- Mg₃BN₃ (magnesium boron nitride) (space group P4/mmm), -1% biaxial strain in the (001) plane: r2SCAN theoretical smallest direct gap 0.935 eV
- HfZrTiS₆ (space group P3m1): HSE06+D3(BJ) theoretical smallest direct gap 1.095 eV
- antiperovskite Mg₃NSb, at 6 GPa: PBEsol0 theoretical smallest direct gap 2.197 eV; vs measured: Mg3NSb (Pm-3m): smallest direct gap 1.3 eV (film, 295 K, optical absorption onset)
- MgInAlO₄ (space group R3m): vdW-DF-cx theoretical smallest direct gap 2.646 eV
- LiZnSbO₄ (space group I4̄): HSE06 theoretical smallest direct gap 3.920 eV
- Mg₂Zn₃Se₄Te (space group Imm2), at 6 GPa: TPSSh theoretical smallest direct gap 2.456 eV
- Mg3HgS4 (space group P-43m), at 4 GPa: r2SCAN+D4 theoretical smallest direct gap 2.610 eV
- YTaO₄ (yttrium tantalate) (space group I4₁/amd), on the lattice of YVO4: DD-r2SCANH theoretical smallest direct gap 7.490 eV; vs measured: unstrained YTaO4 (C2/c): optical gap 5.0 eV (single crystal, absorption edge from Tauc plots of polarized transmittance)
- CaAl₂O₄ (monocalcium aluminate) (space group Cmcm): TASK theoretical smallest direct gap 6.832 eV
- In₂Ga₂AlN₅ (space group R3m): HSE06 theoretical smallest direct gap 1.649 eV, hole mass (harmonic mean over directions) 0.467 m_e
- Pb₅S₂Se₃ (space group I4/mmm): AM05 theoretical smallest direct gap 0.240 eV
- TlCdRhBr6 (space group P312), on the lattice of TlCdRhCl6: HSE06 theoretical smallest direct gap 2.599 eV
- SrZnO2 (space group R-3m), at 6 GPa: DD-RSH-CAM theoretical smallest direct gap 6.249 eV; vs measured: SrZnO2 (Pnma): band gap 3.95 eV (nanostructure, optical absorption edge)
- In₂GaPAs₂ (space group P3m1): SCAN+rVV10 (remark: doubtful: the gap is so narrow that the bands may be crossed or inverted) theoretical smallest direct gap 0.090 eV
- BaSnF6 (space group Fm-3m), -1.6% biaxial strain in the (001) plane: SCAN theoretical smallest direct gap 6.860 eV
- InS (indium monosulfide) (space group Pnnm), -0.5% biaxial strain in the (100) plane: HSE06 theoretical smallest direct gap 2.608 eV; vs measured: unstrained InS (orthorhombic, Pnnm): smallest direct gap 2.58 eV (single crystal, 10 K, optical absorption)